compound, space group, system, theory, result, measured
2D layered cesium antimony iodide, -, +2.4% biaxial strain parallel to (0001), PBE, a 8.872 Å; unit cell dimension c 10.46 Å; density ρ 4.157 g/cm³; average nearest-neighbor distance 3.276 Å; minimum distance from I to its nearest neighbors 2.917 Å; maximum first-shell bond length around iodine 3.202 Å, "unstrained Cs3Sb2I9 (layered polymorph, P-3m1): a = 8.407, c = 10.399 Å (300 K, powder XRD)"
GeSiN2O, "P21, No. 4", -1.2% biaxial strain parallel to (001), PBEsol, a 5.307 Å; unit-cell parameter b 4.929 Å; unit cell dimension c 5.410 Å; density ρ 3.791 g/cm³; average nearest-neighbor distance 1.695 Å; minimum distance from Ge to its nearest neighbors 1.761 Å, -
Al3Ag2Ni, "P4/mmm, No. 123", +1.5% biaxial strain parallel to (001), PBE, a 2.998 Å; unit cell dimension c 10.11 Å; density ρ 6.497 g/cm³; average nearest-neighbor distance 2.662 Å; minimum distance from Al to its nearest neighbors 2.518 Å; maximum first-shell bond length around aluminum 2.998 Å, -
ZrO2 (zirconium dioxide), "P42/nmc, No. 137", +1.5% biaxial strain parallel to (110), PBE, a 3.639 Å; unit cell dimension c 5.360 Å; density ρ 5.767 g/cm³; average nearest-neighbor distance 2.079 Å; minimum distance from O to its nearest neighbors 2.079 Å; maximum first-shell bond length around oxygen 2.079 Å, "unstrained ZrO2 (P42/nmc): a = 3.596, c = 5.177 Å (diffraction); unstrained ZrO2 (tetragonal, P42/nmc): density 6.1 g/cm³"
beta-silicon nitride, -, at 4 GPa, PBE, a 7.617 Å; unit cell dimension c 2.910 Å; density ρ 3.186 g/cm³; average nearest-neighbor distance 1.735 Å; minimum distance from N to its nearest neighbors 1.733 Å; maximum first-shell bond length around nitrogen 1.739 Å, "Si3N4 (hexagonal, P63/m) at ambient pressure: a = 7.608, c = 2.911 Å (298 K, hexagonal form with the shorter c axis); Si3N4 (β, P63/m) at ambient pressure: density 3.2 g/cm³ (whisker)"
Ge4S2SeTe, "Pm, No. 6", -, r²SCAN+rVV10, a 4.564 Å; unit-cell parameter b 3.795 Å; unit cell dimension c 10.90 Å; density ρ 4.934 g/cm³; average nearest-neighbor distance 2.475 Å; β angle of the conventional unit cell 90.01 deg, -
cubic perovskite CsHgF3, Pm-3m, -, PBEsol, a 4.579 Å; density ρ 6.752 g/cm³; average nearest-neighbor distance 2.479 Å, a = 4.57 Å
ordered Ga0.5Al0.5, "Cm, No. 8", -, PBEsol, a 9.560 Å; unit-cell parameter b 2.970 Å; unit cell dimension c 7.879 Å; density ρ 4.739 g/cm³; average nearest-neighbor distance 2.843 Å; β angle of the conventional unit cell 114.7 deg, -
NiTiTe4, "P2/m, No. 10", -, PBEsol, a 5.828 Å; unit-cell parameter b 3.763 Å; unit cell dimension c 6.610 Å; density ρ 7.069 g/cm³; average nearest-neighbor distance 2.629 Å; β angle of the conventional unit cell 90.95 deg, -
2H-CuYO2, -, at 9 GPa, PBE, a 3.450 Å; unit cell dimension c 11.33 Å; density ρ 5.247 g/cm³; average nearest-neighbor distance 1.913 Å; minimum distance from O to its nearest neighbors 1.803 Å; maximum first-shell bond length around oxygen 1.803 Å, "CuYO2 (P63/mmc) at ambient pressure: a = 3.522, c = 11.42 Å (powder)"
Mo2Nb2CN3, "P2/m, No. 10", uniaxial strain ε = +1% along [010], PBE, a 5.112 Å; unit-cell parameter b 2.989 Å; unit cell dimension c 5.497 Å; density ρ 8.535 g/cm³; average nearest-neighbor distance 2.183 Å; minimum distance from C to its nearest neighbors 2.174 Å, -
Cu2NiPd2, "P4/mmm, No. 123", -, PBE, a 3.027 Å; unit cell dimension c 14.36 Å, -
MgZn3O4, P3m1, -1% uniaxial strain along [0001], PBE, a 3.303 Å; unit cell dimension c 10.41 Å; density ρ 4.800 g/cm³; average nearest-neighbor distance 1.997 Å; minimum distance from O to its nearest neighbors 1.985 Å; maximum first-shell bond length around oxygen 2.015 Å, -
MgGeN2 (magnesium germanium nitride), "P3m1, No. 156", uniaxial strain ε = -1.5% along [0001], r2SCAN, a 3.218 Å; unit cell dimension c 5.273 Å; density ρ 4.388 g/cm³; average nearest-neighbor distance 1.870 Å; minimum distance from Mg to its nearest neighbors 1.979 Å; maximum first-shell bond length around magnesium 2.118 Å, "unstrained MgGeN2 (Pna21): density 4.41 g/cm³ (X-ray density, X-ray powder diffraction)"
ordered Hf0.8Zr0.2N, "R-3m, No. 166", at 10 GPa, PBEsol, a 3.146 Å; unit cell dimension c 38.70 Å; density ρ 13.15 g/cm³; average nearest-neighbor distance 2.218 Å; minimum distance from N to its nearest neighbors 2.200 Å; maximum first-shell bond length around nitrogen 2.263 Å, -
CoRh, "R-3m, No. 166", at 12 GPa, PBEsol, a 2.575 Å; unit cell dimension c 12.28 Å; density ρ 11.44 g/cm³; average nearest-neighbor distance 2.529 Å; minimum distance from Rh to its nearest neighbors 2.529 Å; maximum first-shell bond length around rhodium 2.575 Å, -
TiZrC, "R3m, No. 160", -, PBE, a 3.219 Å; unit cell dimension c 15.25 Å; density ρ 5.498 g/cm³; average nearest-neighbor distance 2.186 Å, -
Zn6Eu3Ge2, "Im-3m, No. 229", -, PBE+U, a 9.802 Å, -
ordered In0.5Al0.5Sb, "P-4m2, No. 115", -1.5% biaxial strain parallel to (001), PBE, a 4.473 Å; unit cell dimension c 6.512 Å; density ρ 4.910 g/cm³; average nearest-neighbor distance 2.735 Å; minimum distance from Al to its nearest neighbors 2.701 Å; maximum first-shell bond length around aluminum 2.701 Å, -
Ni6Fe6DyB6, "C2/m, No. 12", -, PBE, a 7.374 Å; unit-cell parameter b 9.463 Å; unit cell dimension c 5.977 Å; β angle of the conventional unit cell 113.3 deg, -
SiC, Imm2, -, PBEsol, a 2.937 Å; unit-cell parameter b 2.938 Å; unit cell dimension c 24.37 Å; density ρ 3.166 g/cm³; average nearest-neighbor distance 1.810 Å; minimum pair distance r_min around Si sites 1.848 Å, "SiC (4H, P63mc): density 3.2 g/cm³"
cuprite (copper(I) oxide), -, uniaxial strain ε = -3% along [111], PBEsol, a 4.247 Å; density ρ 6.210 g/cm³; average nearest-neighbor distance 1.839 Å; minimum distance from O to its nearest neighbors 1.837 Å; maximum first-shell bond length around oxygen 1.841 Å; average transverse strain 1.417 %, "unstrained Cu2O (cubic, Pn-3m): a = 4.27 Å (300 K); unstrained Cu2O (cuprite, Pn-3m): density 6.1 g/cm³ (specific gravity)"
MoVBr6, "P-31m, No. 162", -, rVV10, a 6.503 Å; unit cell dimension c 6.111 Å; density ρ 4.647 g/cm³; average nearest-neighbor distance 2.574 Å, -
Mn4N (tetramanganese nitride), "Pm-3m, No. 221", -, PBEsol, a 3.685 Å; density ρ 7.756 g/cm³; average nearest-neighbor distance 1.995 Å; minimum distance from Mn to its nearest neighbors 1.843 Å; maximum first-shell bond length around manganese 2.606 Å, "a = 3.857 Å (perovskite), density 6.789 g/cm³ (X-ray density)"